DFT results

compound, space group, method, volume per atom [Å3/atom], observed
KAg2Cl3, Cmcm, r2SCAN+rVV10, 27.7, -
CrCoNi2, Pmmn, DFT (r2SCAN), 11.0, -
CaAg, Pnma, DFT (r2SCAN), 26.7, CaAg (Cmcm): volume = 27.22 Å³/atom (diffraction)
Ni2Pd8Zn, C2/m, DFT (r2SCAN), 14.2, -